## Ag3TaSSe3 (R3m), -2% biaxial strain in the (11-20) plane
HSE06 hybrid DFT results
lattice parameter c: 10.87 Å
theoretical density: 5.372 g/cm^3
⟨dNN⟩: 2.451 Å
shortest Se–X distance (X in the first shell): 2.455 Å
distance from Se to its farthest first-shell neighbor: 2.648 Å
ε⊥ (normal to the (11-20) plane): 1.643 %

## Hf4WN4 (I4/m), (100) in-plane biaxial strain of +2.4%
r2SCAN meta-GGA results
lattice parameter c: 4.618 Å
theoretical density: 13.98 g/cm^3
⟨dNN⟩: 2.189 Å
shortest W–X distance (X in the first shell): 2.212 Å
distance from W to its farthest first-shell neighbor: 2.288 Å
ε⊥ (normal to the (100) plane): -1.459 %

## SrLaCu2Ge12 (I4/mmm), (100) in-plane biaxial strain of +1%
r2SCAN meta-GGA results
lattice parameter c: 13.45 Å
theoretical density: 6.146 g/cm^3
⟨dNN⟩: 2.603 Å
shortest Cu–X distance (X in the first shell): 2.606 Å
distance from Cu to its farthest first-shell neighbor: 2.924 Å
ε⊥ (normal to the (100) plane): -1.342 %

## Na2LiAu3C6 (R32)
HSE06 hybrid DFT results
remark: doubtful: two programs disagree under PBEsol
lattice parameter c: 15.58 Å

## InGa2Se4 (P-42m), +1.2% biaxial strain in the (100) plane
r2SCAN meta-GGA results
lattice parameter c: 6.244 Å
theoretical density: 4.841 g/cm^3
⟨dNN⟩: 2.497 Å
shortest Se–X distance (X in the first shell): 2.460 Å
distance from Se to its farthest first-shell neighbor: 2.702 Å

## infinite-layer SrCuO2 (P4/mmm), -2.4% biaxial strain in the (100) plane
r2SCAN meta-GGA results
lattice parameter c: 3.366 Å
theoretical density: 5.969 g/cm^3
⟨dNN⟩: 2.085 Å
shortest Sr–X distance (X in the first shell): 2.543 Å
distance from Sr to its farthest first-shell neighbor: 2.603 Å
ε⊥ (normal to the (100) plane): 1.655 %
measured: unstrained SrCuO2 (Cmcm): density 5.32 g/cm³ (single crystal, X-ray density); unstrained SrCuO2 (P4/mmm): a = 3.928, c = 3.433 Å

## rutile germanium(IV) oxide (P4_2/mnm), ε_[100] = +0.5%, uniaxial
GGA-PBEsol results
lattice parameter c: 2.885 Å
theoretical density: 6.134 g/cm^3
⟨dNN⟩: 1.885 Å
shortest O–X distance (X in the first shell): 1.885 Å
distance from O to its farthest first-shell neighbor: 1.920 Å
average transverse strain: -0.163 %
measured: unstrained GeO2 (P42/mnm): a = 4.395, c = 2.859 Å (diffraction); unstrained GeO2 (rutile, P42/mnm): density 6.28 g/cm³ (298 K)

## scheelite strontium tungsten oxide, (110) in-plane biaxial strain of -2.4%
HSE06 hybrid DFT results
lattice parameter c: 11.71 Å
theoretical density: 6.424 g/cm^3
⟨dNN⟩: 1.909 Å
shortest Sr–X distance (X in the first shell): 2.542 Å
distance from Sr to its farthest first-shell neighbor: 2.676 Å
ε⊥ (normal to the (110) plane): 2.135 %
measured: unstrained SrWO4 (I41/a): a = 5.417, c = 11.951 Å (powder, diffraction); unstrained SrWO4 (scheelite, I41/a): density 6.354 g/cm³